r²SCAN predicts that AgEuP (P6₃/mmc) has an average volume per atom of 22.1 A^3/atom. In experiments on AgEuP (P63/mmc), the volume is 22.46 Å³/atom (diffraction).

r2SCAN+rVV10 gives Mg₃Se₂S (Cc) an average volume per atom of 24.8 A^3/atom.

r2SCAN+rVV10 predicts that NbKOBr₄ (C2) has an average volume per atom of 27.1 A^3/atom.

r²SCAN gives IrGaO₄ (I4₁md) an average volume per atom of 10.3 A^3/atom.

r²SCAN predicts that Mn₂Ti₄N (Fd3̄m) has an average volume per atom of 13.6 A^3/atom.

r2SCAN+rVV10 gives ZrHfSe₄ (C2/m) an average volume per atom of 26.1 A^3/atom.

r2SCAN+rVV10 predicts that a random solid solution of Mg₀.₇₅Zn₀.₂₅Te (P6₃mc) has an average volume per atom of 32.0 A^3/atom.

r²SCAN predicts that a random alloy of Al0.933Co0.067P (F-43m) (remark: Its Co was calculated without spin, though such an ion may have a moment. In our three tests the state with spin was the lower, so these values may be a wrong state's) has an average volume per atom of 20.2 A^3/atom.